Calculated properties

ordered Sn$_{0.4}$Si$_{0.6}$ (Imm2) (+1% isotropic strain within the (100) plane) was studied in r2SCAN, where its D(E) averaged from about 0.2 eV below to about 0.2 eV above E$_F$ equals 0.034 states/eV per atom.

zinc-blende BeO (+0.8% isotropic strain within the (111) plane) was studied in PBEsol, where its computed band gap equals 6.58 eV. As measured, unstrained BeO (P63mc) has a band gap of 10.6 eV.

ordered Ba$_{0.5}$Ca$_{0.5}$TiO$_3$ (Imm2) was studied in rigid-ion Morse (force field) (remark: doubtful), where its lowest zone-center optical phonon frequency (negative if imaginary) equals 45.21 cm-1.

Within PBEsol, ordered Zr$_{0.25}$Hf$_{0.75}$Si (Pmmm) is found to have a computed band gap of 0.00 eV.

SnSi3 (P3m1) was studied in MACE-MPA-0 (machine-learned potential), where its shear modulus (VRH average) equals 31.97 GPa, its Young's modulus (Voigt–Reuss–Hill average) equals 83.21 GPa, its C$_{11}$ equals 110.8 GPa, its C$_{12}$ equals 51.46 GPa, its C$_{13}$ equals 39.19 GPa and its C$_{33}$ equals 149.2 GPa.

Within PET-OMat-S (machine-learned potential), the hafnium niobium nitride HfNbN$_2$ (C2/m) (uniaxial strain ∥ [100]: +1.2%) is found to have a strain-induced change in total energy of 1.817 meV/atom and a longitudinal stress in uniaxial tension (+) or compression (−) of 4.346 GPa.

the hafnium chromium titanium nitride HfCrTiN$_3$ (Imm2) was studied in r2SCAN, where its magnetization M equals 0.35 μB per atom.

ordered Mg$_{0.5}$Zn$_{0.5}$Ga$_2$N$_2$F$_2$ (F-43m) was studied in SevenNet-0 (machine-learned potential), where its bulk elastic modulus equals 105 GPa.

Within PBEsol, AlInO3 (R3c) (-0.8% biaxial strain in the (0001) plane) is found to have a m$_h$* (harmonic average over directions) of 2.304 m0, a strain-induced change in total energy of 2.088 meV/atom and an average in-plane stress (σ$_{xx}$ + σ$_{yy}$)/2 (tensile > 0) of -3.801 GPa.

Within SevenNet-0 (machine-learned potential), IrPtO4 (Cmmm) is found to have a bulk elastic modulus of 232 GPa.

the tin zinc oxide Sn$_2$ZnO$_3$ (P4/nmm) was studied in MACE-MPA-0+D3(BJ) (machine-learned potential), where its E$_f$ equals -1.39 eV per atom.

Ge3Si13 (Pm) was studied in PBE, where its cell parameter a equals 6.766 Å, its lattice parameter b equals 3.909 Å, its c equals 12.95 Å, its mass density equals 2.870 g/cc, its average nearest-neighbor distance equals 2.378 Å and its interaxial angle β in the conventional cell equals 100.0 deg.

Within PBE+D2, In$_2$BAlN$_4$ (Cm) (remark: doubtful: it includes the strain energy of another functional's geometry) is found to have an E$_f$ of -0.30 eV per atom.

Within SevenNet-l3i5 (machine-learned potential), the strontium ruthenium lead oxide Sr$_2$RuPbO$_6$ (P4/mmm) is found to have a C$_{44}$ of 38.27 GPa.

TaPd3 (Pm-3m) was studied in PET-OMat-S (machine-learned potential), where its E$_f$ equals -0.33 eV per atom. In the lab, TaPd3 (I4/mmm) shows a formation enthalpy of -144.4 kJ/mol, or -0.3742 eV/atom (direct synthesis calorimetry at 1473 K).

the hafnium zirconium sulfide Hf$_2$ZrS$_6$ (R-3) (-1% isotropic strain within the (0001) plane) was studied in vdW-DF-cx, where its computed band gap equals 0.62 eV.

the tantalum chromium nitride TaCrN$_2$ (P-3m1) was studied in LDA, where its magnetization M equals 0.00 μB per atom.

ordered Hf$_{0.5}$Zr$_{0.5}$O$_2$ (C2/m) (+0.5% isotropic strain within the (010) plane) was studied in MACE-MPA-0 (machine-learned potential), where its strain-induced change in total energy equals 0.626 meV/atom and its average in-plane stress (σ$_{xx}$ + σ$_{yy}$)/2 (tensile > 0) equals 1.788 GPa.

the nickel zinc gallium antimonide Ni$_3$Zn$_3$GaSb (Amm2) was studied in WC, where its D(E) averaged from about 0.2 eV below to about 0.2 eV above E$_F$ equals 0.417 states/eV per atom.

Within PBE+D3(BJ), Al2B2N3P (P3m1) is found to have a cell parameter a of 2.722 Å, a c of 12.13 Å, a mass density of 3.169 g/cc and an average nearest-neighbor distance of 1.740 Å.

Cs3CoBr5 (I4/mcm) (spins ferromagnetic) was studied in rSCAN, where its largest local magnetic moment (spin contribution) equals 2.499 Bohr magnetons.

Li$_3$AgCl$_3$Br (I4mm) was studied in HSE06@PBE, where its computed direct band gap equals 4.782 eV.

Within PBE+D3(BJ), GaTaAs$_2$Br$_2$ (Pm) (pressure: 1 GPa) is found to have a computed band gap of 0.34 eV.

Within r2SCAN, Ga$_2$AlPAs$_2$ (I-4m2) (remark: doubtful) is found to have a conduction-band effective mass of 0.17 m0.